DFT results

Formula; Symmetry; Theory; Remark; Result; observed
bismuth zinc oxyborate (Bi2ZnB2O7); Pba2, orthorhombic; rVV10; -; "elastic tensor component C33 170 GPa; elastic tensor component C44 54.8 GPa; elastic tensor component C66 44.4 GPa"; -
α-manganese arsenide; P6_3/mmc, hexagonal; HSEsol; -; "local spin moment on Mn 4.11 μ_B; local spin moment on As 0.23 μ_B"; ordered moment = 3.3 μB (for Mn, 4 K, neutron diffraction), ordered moment = 0.23 μB (NiAs type, for As, antiparallel to Mn moment, ferromagnetic state, neutron diffraction)
Ca4PrO(BO3)3; Cm; HSEsol; -; high-frequency relative permittivity 2.95; -
triniobium octabromide (Nb3Br8); R-3m, rhombohedral; revPBE; "it relaxed far from the starting structure; the highest of several in any direction"; wavenumber of the LO mode at the zone centre 289 1/cm; -